Compound; Symmetry; Theory; Remark; Result; expt.
Cs6O(AsO4)Br; F-43m; r2SCAN+rVV10; -; theoretical least direct gap 2.43 eV; -
Na2In2Se3S; C2, No. 5; HSE06; -; "theoretical least direct gap 2.49 eV; theoretical band gap with spin-orbit coupling 2.46 eV"; NaInS0.5Se1.5 (alloy, R-3m): band gap = 2.48 eV (optical reflectance)
KCu2AsS3; P-1, No. 2; r²SCAN; -; theoretical least direct gap 1.42 eV; -
Cu2Ti3W(PO4)6; P1, No. 1; HSE06; -; theoretical least direct gap 1.52 eV; -
ZnCr2O7; P21; HSE06; -; "theoretical least direct gap 3.84 eV; theoretical band gap with spin-orbit coupling 3.73 eV"; -
C4H10O6Zn; C2/c; HSE06; -; "theoretical least direct gap 6.98 eV; theoretical band gap with spin-orbit coupling 6.97 eV"; -
langasite-type calcium tantalum aluminum silicate; -; GW (G0W0 from r2SCAN); -; "theoretical least direct gap 7.64 eV; quasiparticle weight at valence top 0.79; quasiparticle weight at conduction bottom 0.82; theoretical band gap with spin-orbit coupling 7.56 eV; theoretical least direct gap with spin-orbit coupling 7.56 eV"; -
NpGeI6; C2/m, No. 12; HSE06; -; theoretical least direct gap 1.57 eV; -
C4H8N6O2; P2_1/c, No. 14; r2SCAN+rVV10; -; theoretical least direct gap 4.66 eV; -
NaBaBiHfO6; F-43m, No. 216; HSE06; -; "theoretical least direct gap 3.16 eV; theoretical band gap with spin-orbit coupling 3.18 eV; theoretical least direct gap with spin-orbit coupling 3.21 eV"; -
Ba2MnGaS5; Cmc2_1, No. 36; HSE06; -; theoretical least direct gap 0.78 eV; -
Ag2AlSbTe4; I-4; HSE06; -; "theoretical least direct gap 1.37 eV; theoretical band gap with spin-orbit coupling 0.93 eV; theoretical least direct gap with spin-orbit coupling 1.10 eV"; -
Ag3CuF6; R-3, No. 148; HSE06; -; theoretical least direct gap 1.69 eV; -
Ba2LaIrO6; P4_2/m, No. 84; HSE06; -; theoretical least direct gap 1.60 eV; -
K2TeAt4; I4/mmm, No. 139; r2SCAN+rVV10; -; "theoretical least direct gap 1.36 eV; theoretical band gap with spin-orbit coupling 1.13 eV; theoretical least direct gap with spin-orbit coupling 1.15 eV"; -
K2Na2Sm4Nb2O13; C2/c; HSE06; 4f levels left out; theoretical least direct gap 5.53 eV; -